BLYP run on TaPtNi2 in P4/mmm finished: mean atomic volume = 14 A^3/atom
DFT-PBEsol run on LiGaSnSe4 in Aem2, No. 39 finished: mean atomic volume = 26 A^3/atom
SG4 run on Sb3S3O in P63/m, No. 176 finished: mean atomic volume = 23 A^3/atom
DFT-PBEsol run on PbAg2GeO4 in I222, No. 23, P = 8 GPa finished: mean atomic volume = 14 A^3/atom
WC run on α-cristobalite silica finished: mean atomic volume = 15 A^3/atom; vs experiment: volume 14.27 Å³/atom (296 K, diffraction)
PET-OMat-S (machine-learned potential) run on TaPtSi in Pnma, No. 62 finished: mean atomic volume = 15 A^3/atom
Stillinger-Weber (force field) run on CdHgZn2S4 in I-42m, +2% uniaxial strain along [001] finished: mean atomic volume = 22 A^3/atom
PET-OMat-S (machine-learned potential) run on CoGe in P6/mmm finished: mean atomic volume = 14 A^3/atom
SevenNet-0 (machine-learned potential) run on Y4Co4Ga in C2/m, No. 12 finished: mean atomic volume = 19 A^3/atom
DFT-r2SCAN run on anatase TiO2 in I41/amd, +1% biaxial strain in the (001) plane finished: mean atomic volume = 12 A^3/atom; vs experiment: unstrained TiO2 (I41/amd): volume 11.35 Å³/atom (298 K, diffraction)
DFT-PBEsol run on ZrMnZn3Hg in R3m, No. 160, +1.6% strain applied along the [0001] axis finished: mean atomic volume = 16 A^3/atom
PET-OMat-S (machine-learned potential) run on NpSi3 in P4/mmm, No. 123, +1.6% (001) biaxial strain finished: mean atomic volume = 16 A^3/atom
DFT-PBEsol run on TaVPd4Ni2 in C222 finished: mean atomic volume = 14 A^3/atom
PET-OMat-S (machine-learned potential) run on A-type yttrium oxide, -2.4% strain applied along the [1-100] axis finished: mean atomic volume = 14 A^3/atom; vs experiment: unstrained Y2O3 (Ia-3): volume 14.90 Å³/atom (295 K, diffraction)
DFT-r2SCAN run on Rh2CoNiAl4 in P4mm, No. 99 finished: mean atomic volume = 12 A^3/atom
DFT-r2SCAN run on ordered MgHf0.5Zr0.5N2 in P2/m, No. 10, +1% (001) biaxial strain finished: mean atomic volume = 12 A^3/atom